[HSE06] Mo4Rh8Co3Ru in Cm: average DOS within approximately ±0.4 eV of the Fermi level = 0.403 states/eV per atom, spin polarisation near the Fermi level = 6.43 %, maximum site-projected spin moment = 2.234 μ_B
[PBEsol+DMFT] Ni1 Ru5 Si6 in C2/m, No. 12: calculated band gap = 0.00 eV
[TPSS] Ru3 Si3 W1 Zr2 in Amm2, No. 38: average DOS within approximately ±0.2 eV of the Fermi level = 0.566 states/eV per atom
[HSE03] Bi1 H2 I4 La1 in C2/m, No. 12: calculated minimum direct band gap = 2.401 eV, harmonic mean of the directional hole effective masses = 0.898 m_e
[SCAN+rVV10] C3H3BrN2O3 in P21/m, No. 11: harmonic mean of the directional hole effective masses = 2.928 m_e
[PBEsol+DMFT] Pd1 Y3 Zn2 in P4/mmm, No. 123: maximum long-time d-shell magnetic moment in the paramagnetic phase = 0.007 μ_B, largest instantaneous d-electron local moment = 0.742 μ_B, effective mass enhancement = 1.001
[rVV10] Nb2 Pd1 Te6 in C2/m, No. 12, -4.5% uniaxial strain along [010]: cell volume per atom = 27.5 Å³/atom
[r²SCAN] CoPt3 in Pm-3m, -0.75% uniaxial strain along [110]: average DOS within approximately ±0.2 eV of the Fermi level = 1.347 states/eV per atom, average vF = 3.220 10⁵ m/s, spin polarisation near the Fermi level = -54.42 %, maximum site-projected spin moment = 2.250 μ_B, strain energy = 0.356 meV/atom, uniaxial stress (tension positive) = -1.593 GPa [lab value: unstrained CoPt3 (L1_2 ordered, Pm-3m): ordered moment = 1.64 μB (for Co, bulk, chemically ordered, polarized neutron scattering)]
[r2SCAN+SOC] Fe1 Nb1 O6 Pb2 in Fm-3m, No. 225 (remark: not the ground state): calculated band gap = 1.02 eV [lab value: PbFe0.5Nb0.5O3 (perovskite, Cm): band gap = 2.67 eV (ceramic)]
[SCAN] Mg1 Se2 Te4 Zn5 in P3m1, No. 156: calculated minimum direct band gap = 1.125 eV
[optB88-vdW] Fe2 Ni5 W1 in I4/mmm, No. 139: average DOS within approximately ±0.2 eV of the Fermi level = 0.898 states/eV per atom, spin polarisation near the Fermi level = -65.36 %, maximum site-projected spin moment = 2.177 μ_B
[HSE06] F3 Na1 Zn1 in R3c, No. 161: cell volume per atom = 12.3 Å³/atom [lab value: F3 Na1 Zn1 (Pnma): volume = 11.72 Å³/atom (293 K, diffraction)]